Computed values

Q: What does r2SCAN+SOC give for a (100) slab of W2MoSi6 in C2/m, monoclinic (film 11.7 angstroms in thickness)?
A: The density of electronic states g(E) within roughly 0.2 eV on either side of the Fermi level is 0.296 states/eV per atom.

In experiments on NaC (Immm), the volume is 18.05 Å³/atom (diffraction).
Task: estimate the r2SCAN meta-GGA result for sodium carbide (NaC) in Immm, orthorhombic.
Answer: volume per atom 18 Å3/atom

Task: estimate the r2SCAN meta-GGA result for a sheet of ZrSeTe in P3m1 (3 layers) (remark: doubtful).
Answer: work function Φ 5.0 eV

Q: What does revPBE+D3(BJ) give for a neutral sulfur-site vacancy in Ga4Se3S in P3m1, trigonal (32-atom supercell, referenced to the pure elements) (remark: doubtful: it includes the strain energy of another functional's geometry)?
A: The formation energy is 3.5 eV.

Q: What does HSE06 hybrid DFT give for a 2D slab of SnPbO2?
A: The ionization potential (IP) is 5.2 eV.

Q: What does DFT (PBEsol) give for a (100) slab of KLaTi2O6 in I-42m, tetragonal (film 10.9 angstroms in thickness)?
A: The ionization potential (IP) is 6.2 eV.

In the lab, Nb3Ge (Pm-3n) shows a = 5.166 Å (β-W).
Task: estimate the DFT (PBEsol) result for A15 niobium-germanium.
Answer: cell parameter a 5.099 Å

Q: What does r2SCAN meta-GGA give for P substituting for Si (site 6 of 7) in Sn2Ge3Si7 in P3m1 (14.3% P)?
A: The density of electronic states g(E) within roughly 0.4 eV on either side of the Fermi level is 0.158 states/eV per atom.